Computed values

Hg2SSe (P3m1), -3.6% biaxial strain in the (0001) plane by Stillinger-Weber (force field) → V/N 25.5 Å3/atom
CdS (P63/mmc) by DFT-PBE → V/N 21.2 Å3/atom; vs lab value: CdS (F-43m): volume 24.81 Å³/atom (diffraction)